First-principles data

| compound | space group | case | functional | remark | calculated bandgap [eV] | experimental value |
|---|---|---|---|---|---|---|
| Rb2LiScCl6 | Fm-3m | - | evGW0@r²SCAN | - | 7.95 | - |
| hexagonal HfTe | #187 | - | HSE12s | - | 0.00 | - |
| monoclinic SiO2 | #14 | -1.5% biaxial strain in the (100) plane | DD-r²SCANH | - | 10.48 | unstrained SiO2 (quartz, P3121): band gap 9.0 eV (approximate) |
| trigonal AlSiCN | #156 | at 8 GPa | hybrid DFT (HSE06) | - | 4.46 | - |
| hexagonal WHfS4 | #187 | - | DFT-LDA | - | 0.00 | - |
| cubic NbNiCd | #216 | - | TM | - | 0.00 | - |
| orthorhombic Fe3PtMn2 | #65 | - | DFT (PBEsol) | doubtful | 0.00 | - |
| hexagonal CuZn2Ge | #194 | - | LDA+SOC | - | 0.00 | - |
| monoclinic Cu2HfS3 | #12 | - | HISS+SOC | - | 2.10 | - |
| InTe | Fm-3m | -2% uniaxial strain along [111] | DFT (PBEsol) | - | 0.00 | unstrained InTe (tetragonal TlSe-type, I4/mcm): band gap 0.4 eV (77 K, scanning tunnelling spectroscopy) |
| InAl3AsSb3 | Cm | at 3 GPa | hybrid DFT (HSE06) | - | 1.10 | - |
| monoclinic Sc2O2IBr | #12 | - | HSE06+D3(BJ) | - | 3.19 | - |
| orthorhombic SiS2 | - | +5.4% shear strain between [100] and [010] | r²SCAN+D3(BJ) | - | 3.13 | - |
| triclinic Na3LiH4S4 | #1 | - | hybrid DFT (HSE06) | - | 4.38 | - |
| Co2AlSi | Fm-3m | +1.6% biaxial strain in the (110) plane | HISS | - | 0.00 | - |
| monoclinic BeZn3S2Se2 | #6 | - | DFT-LDA | - | 1.60 | - |
| tetragonal BeHgGe2P4 | #82 | - | hybrid DFT (HSE06) | - | 1.60 | - |
| Zn2SeS | Cm | - | DD-r²SCANH | - | 3.39 | - |
| chalcopyrite CuBS2 | - | +4.5% uniaxial strain along [001] | LDA (VWN) | - | 1.87 | CuBS2 (I-42d): optical gap 3.61 eV (at an unstated temperature, by diffuse reflectance, on a powder) |
| hexagonal Zn3S2Te | #186 | - | hybrid DFT (HSE06) | - | 1.25 | - |
| SnCGeSi5 | Pmm2 | - | DFT-LDA | - | 0.00 | - |
| orthorhombic BaIn2 | #74 | +1.5% biaxial strain in the (001) plane, other dimensions held | DFT (r2SCAN) | - | 0.00 | - |
| trigonal Al3As3Si3SeS2 | #157 | - | DD-RSH-CAM | - | 2.08 | - |
| monoclinic NaInSe2 | #5 | - | TASK | - | 2.43 | - |